When Cu2CdSnO4 [P-3m1, trigonal] (at p = 2 GPa) is calculated with PBE+D3(BJ), the volume is 12.5 Å^3/atom.
When zinc indium selenide (ZnIn2Se4) [Aem2, orthorhombic] (+2.4% biaxial strain parallel to (001)) is calculated with PET-MAD-S 1.6 (machine-learned potential), the volume is 28.0 Å^3/atom. As measured, unstrained ZnIn2Se4 (I-4) has a volume of 26.60 Å³/atom (diffraction).
When FeCo2Ni [P-6m2, hexagonal] is calculated with PBEsol, the volume is 10.5 Å^3/atom.
We ran r2SCAN on Mg4Ag3Au [Im-3m, cubic] (-2.25% biaxial strain parallel to (001)) and found that its volume is 17.6 Å^3/atom.
We ran LDA on half-Heusler TiCoSb [F-43m] (-2.4% uniaxial strain along [110]) and found that its volume is 16.0 Å^3/atom.
We ran r2SCAN on Pb4SSeTe2 [P3m1, trigonal] and found that its volume is 39.3 Å^3/atom.
When berthierite (FeSb2S4) [Pnma] (at 8 GPa) is calculated with PBEsol, the volume is 17.2 Å^3/atom. In the lab, FeSb2S4 (Pnma) at ambient pressure shows a volume of 21.65 Å³/atom (diffraction).
When hexagonal perovskite rubidium nickel trichloride (-3% biaxial strain parallel to (0001)) is calculated with PBEsol, the volume is 22.6 Å^3/atom. As measured, unstrained RbNiCl3 (P63/mmc) has a volume of 24.74 Å³/atom (diffraction).
When hafnium germanate (HfGeO4) [Cmmm, orthorhombic] (+2% biaxial strain parallel to (001)) is calculated with LAK, the volume is 11.4 Å^3/atom. As measured, unstrained HfGeO4 (I41/a) has a volume of 10.34 Å³/atom (diffraction).
When YSc2InN4 [R-3m, rhombohedral] (+1% biaxial strain parallel to (10-10)) is calculated with PET-OMAD-S+D3(BJ) (machine-learned potential), the volume is 12.1 Å^3/atom.
We ran CHGNet 0.3.0 (machine-learned potential) on tungsten mononitride (WN) [P63mc, hexagonal] and found that its volume is 11.9 Å^3/atom. Measurements on WN (P-6m2) find a volume of 10.23 Å³/atom (diffraction).
When 6H-zinc monosulfide [P63mc, hexagonal] is calculated with r2SCAN+D3(BJ), the volume is 19.3 Å^3/atom. In the lab, ZnS (10-layer polytype, P63mc) shows a volume of 19.76 Å³/atom (diffraction).
When AlP [P-6m2] is calculated with PET-OMAD-S (machine-learned potential), the volume is 16.5 Å^3/atom.
We ran LDA on MgIn2H8 [P-3m1, trigonal] and found that its volume is 13.4 Å^3/atom.
When La2AgZnSb4 [P-4m2, tetragonal] is calculated with r2SCAN, the volume is 26.7 Å^3/atom.
When Cu2AuBi [F-43m, cubic] is calculated with PBE, the volume is 18.5 Å^3/atom.